Computed values

MgCuAs in P6_3mc, hexagonal; r2SCAN; atomic volume 16.3 Å³/atom; vs observed: MgCuAs (P4/nmm): volume 16.31 Å³/atom (diffraction)
Ga2SeTe2 in Cm, monoclinic; HSE06; atomic volume 30.3 Å³/atom
Ba2AuCu in Amm2; PET-OMat-S (machine-learned potential); atomic volume 33.9 Å³/atom
ThNAt in P4/nmm; r2SCAN+D3(BJ); atomic volume 27.5 Å³/atom
Zr4V3Fe3W2 in R-3m, rhombohedral; MACE-MPA-0 (machine-learned potential); atomic volume 16.4 Å³/atom
Pd2SnPbF12 in R-3m, rhombohedral; SevenNet-l3i5 (machine-learned potential); atomic volume 13.5 Å³/atom
KBiO2 in C2/c, monoclinic; HSE06; atomic volume 19.7 Å³/atom; vs observed: volume 18.92 Å³/atom (diffraction)
antiperovskite Sr3NBi; PBEsol; atomic volume 27.8 Å³/atom
Mn6SiGe in P4/mmm, tetragonal; r2SCAN+rVV10 (remark: doubtful: the cells may be in different spin or electronic states, so their differences needn't come from the stated change); atomic volume 12.4 Å³/atom
Nb3ON2 in P4/mmm, tetragonal; r2SCAN; atomic volume 12.6 Å³/atom
lanthanum gallate in Imma, orthorhombic; PBEsol; atomic volume 11.7 Å³/atom; vs observed: LaGaO3 (Pnma): volume 11.78 Å³/atom (diffraction)
FePd4 in I4/m, tetragonal; HSE06; atomic volume 14.7 Å³/atom
CsPbInBr6 in P312, trigonal; PBEsol; atomic volume 41.4 Å³/atom
Y2Se2Te in Immm, orthorhombic; LDA; atomic volume 29.8 Å³/atom
SrCu2AsSb in P4/nmm; PBEsol; atomic volume 19.9 Å³/atom
Sc3Au2Al4 in C2/m, monoclinic; r2SCAN+SOC; atomic volume 18.4 Å³/atom
Cd4Hg6Se4TeS5 in Pm; r2SCAN; atomic volume 28.2 Å³/atom
LuSc5Ru4Al2 in I4/mmm; r2SCAN; atomic volume 17.8 Å³/atom
Zn3HgSe2Te2 in Amm2, orthorhombic; MACE-MPA-0 (machine-learned potential); atomic volume 28.5 Å³/atom
Ba2Cu2SO3 in Fmmm, orthorhombic; HSE12s; atomic volume 17.5 Å³/atom
Ti3Pd5 in P4/mmm, tetragonal; EAM (force field) (remark: doubtful: it relaxed to a cell whose proportions differ from the given one's by over 8%); atomic volume 16.4 Å³/atom
Ag2HgSnTe4 in Fmm2, orthorhombic; PET-MAD-S 1.6 (machine-learned potential); atomic volume 34.1 Å³/atom
Ba2CuO2IBr in I4mm; MACE-MPA-0 (machine-learned potential); atomic volume 25.0 Å³/atom
OsGe in P2_13, cubic; TM; atomic volume 14.4 Å³/atom
InGaNAs in Cm, monoclinic; PET-OMAD-S (machine-learned potential); atomic volume 18.8 Å³/atom
Mn2Fe2Ni in Cm, monoclinic; PBEsol; atomic volume 10.2 Å³/atom
Na3LiWO5 in P-1, triclinic; r2SCAN+D3(BJ); atomic volume 11.1 Å³/atom
Gd2S3-type Y2O3 in Pnma; CHGNet 0.3.0 (machine-learned potential); atomic volume 13.1 Å³/atom; vs observed: Y2O3 (Ia-3): volume 15.07 Å³/atom (298 K, diffraction)
BeHg3TeS3 in R3m; SevenNet-0 (machine-learned potential); atomic volume 25.4 Å³/atom
Ag5Cu2 in C2/m, monoclinic; PBEsol; atomic volume 15.3 Å³/atom
Tl3InTe2 in Cm, monoclinic; PBEsol; atomic volume 33.5 Å³/atom
Ni4AgAuSn8 in C2/m, monoclinic; PBEsol; atomic volume 19.4 Å³/atom